MACE-MPA-0 (machine-learned potential) gives a lanthanum atom occupying an yttrium lattice site (La_Y) (next to 1 C, 2 P and 3 S) in rhombohedral Y8CP3S4 (No. 166) (site fraction 1/16) a ΔE_sub of 0.2 eV.
PBEsol predicts that the (101) surface of BaFe2Si2 (I4/mmm) (7.6 Å film) has a density of states within about 0.2 eV of the Fermi energy of 0.858 states/eV per atom, a spin polarization around the Fermi energy of -39.24 % and a max. atomic spin moment ms of 1.562 Bohr magnetons.
Experiment gives CoPt (P4/mmm) an ordered moment of 1.7 μB (for Co, on a powder). optB88-vdW predicts that fct CoPt has a density of states within about 0.4 eV of the Fermi energy of 1.242 states/eV per atom, a spin polarization around the Fermi energy of -56.71 % and a max. atomic spin moment ms of 1.839 Bohr magnetons.
PBEsol predicts that rhombohedral Sc4Ru2ZnGa (No. 166) has a formation energy from the elements of -0.5 eV/atom.
PBEsol gives monoclinic Ta2PtPd4(001) (No. 12) (12.6 Å thick film) a work function of 4.8 eV.
PBEsol gives a neutral sulfur monovacancy (V_S) (site 4 of 5) in rhombohedral ordered Mg0.4Cd0.6S (No. 160) (30-site supercell, all Δμ = 0 relative to the elemental phases) a formation energy E_f of 3.0 eV.
HSE06 gives Sr3MnFeO7 (I4mm) a density of states within about 0.4 eV of the Fermi energy of 0.069 states/eV per atom and a max. atomic spin moment ms of 3.548 Bohr magnetons.
PBEsol predicts that rhombohedral BaTl2MoWO8 (No. 160) (remark: doubtful: the cell and its end members may not have kept one structure) has a formation energy referenced to the R-3m phases of BaTl2Mo2O8 and BaTl2W2O8 of 0.094 meV per atom.
PBEsol gives monoclinic CrCo5(100) (No. 12) (3.7 Å thick film) (remark: doubtful) a density of states within about 0.2 eV of the Fermi energy of 1.760 states/eV per atom, a spin polarization around the Fermi energy of -64.22 % and a max. atomic spin moment ms of 1.530 Bohr magnetons.
r²SCAN+SOC predicts that triclinic RbSnCl2I (No. 2) has a theoretical lowest direct bandgap of 2.264 eV.
r²SCAN+D3(BJ) gives monoclinic Mg2La3In4(010) (No. 12) (7.4 Å thick film) a density of states within about 0.2 eV of the Fermi energy of 0.904 states/eV per atom.
HSE06 predicts that a neutral oxygen monovacancy (V_O) (site 3 of 4) in monoclinic MgHfTi2O7 (No. 5) (periodic cell with 33 atoms) has a theoretical largest energy gap near the Fermi level of 3.036 eV and a theoretical electronic gap between occupied and empty levels of 2.579 eV.
HSEsol gives a freestanding sheet of triclinic ReSTe (No. 2) (number of layers: 2) a theoretical bandgap energy of 1.6 eV.
PBEsol gives a neutral Ca vacancy in CaYPd4Ga2 (P-6m2) (32-atom cell) a density of states within about 0.4 eV of the Fermi energy of 0.485 states/eV per atom.
HSEsol predicts that a (110) film of VPt3Zn2 (about 8 Å thick ({110} on the underlying tetragonal axes), with Pd for the outermost Pt) has a density of states within about 0.2 eV of the Fermi energy of 0.343 states/eV per atom.
r2SCAN gives a neutral nitrogen monovacancy (V_N) (site 1 of 4) in monoclinic Ga2AlN2As (No. 6) (24-site supercell, all Δμ = 0 relative to the elemental phases) a formation energy E_f of 2.3 eV.